| compound | space group | theory | result | expt. |
|---|---|---|---|---|
| Zr3Pd4Sb4 | I-42m | HSE06 | calculated Eg (direct) 1.36 eV; calculated band gap including spin-orbit coupling 0.90 eV; calculated minimum direct band gap with spin-orbit coupling 1.31 eV | - |
| C14H11F2N3S | P-1 | HSE06 | calculated Eg (direct) 4.32 eV; calculated band gap including spin-orbit coupling 4.28 eV | - |
| AgSnIrS3 | Cmcm | HSE06 | calculated Eg (direct) 0.57 eV; calculated band gap including spin-orbit coupling 0.44 eV; calculated minimum direct band gap with spin-orbit coupling 0.60 eV | - |
| C6H6ClNO2 | P21/m | HSE06 | calculated Eg (direct) 3.72 eV; calculated band gap including spin-orbit coupling 3.68 eV | - |
| C6H5N3OS | P21 | HSE06 | calculated Eg (direct) 3.53 eV; calculated band gap including spin-orbit coupling 3.50 eV | - |
| NaCrVF6 | P-31c | r2SCAN+U | calculated Eg (direct) 1.49 eV | - |
| rosiaite-type PbSb2O6 | - | HSE06 | calculated Eg (direct) 3.75 eV; calculated band gap including spin-orbit coupling 3.21 eV; calculated minimum direct band gap with spin-orbit coupling 3.62 eV | band gap 3.54 eV (powder, UV-vis diffuse reflectance) |
| BaRhV2O8 | P-3 | HSE06 | calculated Eg (direct) 1.56 eV | - |